Calculated properties

With HSE06, we obtain for titanite-type CaSi₂O₅ a mean atomic volume of 10 Å³ per atom. Measurements on CaSi2O5 (C2/c) find a volume of 10.00 Å³/atom (diffraction).
Calculations on Ru₂CuAl₆ (Immm) with r2SCAN yield a D_calc of 4.796 g/cm3, a ⟨d_NN⟩ of 2.501 Å, a lattice parameter a of 4.118 Å, a unit cell dimension b of 5.857 Å, a lattice constant c of 12.28 Å and a ⟨d_NN⟩ (Ru site, 8-fold coordination) of 2.516 Å.